formula  space group  system  theory  result  measured
Ca1 Cl6 Mn1  R-3, no. 148  -  DFT (r2SCAN)  elastic constant C44 21.13 GPa; largest spin moment on one atom 3.046 μB; Poisson's ratio (Hill average) 0.267; longitudinal speed of sound in a polycrystal 4.159 km/s; transverse speed of sound in a polycrystal 2.345 km/s; elastic Debye temperature 269.3 K  -
Sn1 Ti3  Pm-3m, no. 221  (110) biaxial strain, ε = -1.2%  hybrid DFT (HSE06)  theoretical band gap 0.0 eV  -
C<sub>4</sub>H<sub>5</sub>N<sub>3</sub>O<sub>5</sub>  P-1, no. 2  -  r2SCAN+D3(BJ)  lattice constant a 6.184 Å; lattice constant b 6.842 Å; lattice constant c 8.132 Å; density 1.827 g/cm³; mean distance to the nearest neighbour 1.137 Å  a = 6.302, b = 6.923, c = 8.233 Å (single crystal, 170 K, single-crystal X-ray diffraction, on the paper's own axes)
As1 Ba1 Sr1  I4/mmm, no. 139  -  PET-OMat-S (machine-learned potential)  volume 36 Å³ per atom  -
Pd2Ge  P63/mmc  -  RPA@r2SCAN  formation energy -0.4 eV per atom  -
Ag3 Hf1 S4 Tl1  P-43m, no. 215  -  BEEF-vdW  bulk modulus 28 GPa  -
Pb1 Pd7  Fm-3m, no. 225  4 GPa  EAM (force field)  volume 16 Å³ per atom  -
Ti3Mo5  Im-3m  on the lattice of V3Mo5  TM  density of states within about 0.2 eV of the Fermi level 1.205 states/eV per atom  -
CaSbO3  C2/m  -  DFT (PBEsol)  mean distance from the Ca site to its 12 nearest neighbours 2.902 Å  -
TiWO5  Pmc21  -  DFT (PBEsol)  longest distance from O to its first shell of neighbours 1.880 Å  -
Cl6 Hg1 Mn1 Na2  R3, no. 146  -  PET-OMat-S (machine-learned potential)  elastic constant C44 6.09 GPa; Poisson's ratio (Hill average) 0.401; longitudinal speed of sound in a polycrystal 3.368 km/s; transverse speed of sound in a polycrystal 1.372 km/s; elastic Debye temperature 158.6 K  -
Ag1 Gd1 Se2  I4<sub>1</sub>md, no. 109  -  hybrid DFT (HSE06)  largest spin moment on one atom 6.861 μB  -